At the BLYP level, CdHg2La [Fm-3m, No. 225] shows a volume of 28.0 Å³/atom.
According to BLYP, Sr2TiNbO6 [C2/m] has a volume of 13.2 Å³/atom.
According to PBEsol, V2Mn [P-3m1] has a volume of 11.9 Å³/atom.
At the PBEsol level, InGaAsSb [P4/mmm] shows a volume of 23.2 Å³/atom.
At the PET-MAD-S 1.6 (machine-learned potential) level, CdRb2GeSe4 [I-4, No. 82] shows a volume of 32.3 Å³/atom.
At the r2SCAN level, Ir6Al5Si [Cmmm] shows a volume of 13.4 Å³/atom.
According to r2SCAN, Al5GaInP7 [R3m, No. 160] (+2% biaxial strain in the (0001) plane) has a volume of 21.8 Å³/atom.
According to SOGGA, HgK2SiTe4 [P4_2/mcm, No. 132] (P-42m order with 0% unlike pairs) has a volume of 29.9 Å³/atom.
At the r2SCAN level, BaAs2O6 [C2/c, No. 15] (+0.75% uniaxial strain along [001]) shows a volume of 14.3 Å³/atom.
At the PBEsol level, PtRaCl6 [R-3m, No. 166] (+1.5% biaxial strain in the (0001) plane) shows a volume of 26.3 Å³/atom.
Measurements on unstrained ZnTe (F-43m) find a volume of 28.22 Å³/atom (diffraction). At the r2SCAN level, ZnTe [P6422] (-1% biaxial strain in the (10-10) plane) shows a volume of 25.6 Å³/atom.
At the PBEsol level, PbSiCSn [Pmm2, No. 25] shows a volume of 21.1 Å³/atom.
At the r2SCAN level, Sn2PbBa2O7 [I4/mmm, No. 139] (at 10 GPa) shows a volume of 14.3 Å³/atom.
According to r2SCAN, GaInZnSe3Te [P1, No. 1] (-1.2% uniaxial strain along [100]) has a volume of 27.6 Å³/atom.
According to MS2, TiTcNiAl [F-43m] has a volume of 13.4 Å³/atom.
At the PET-OMAD-S (machine-learned potential) level, HgZn3S3Se [P3m1] shows a volume of 21.3 Å³/atom.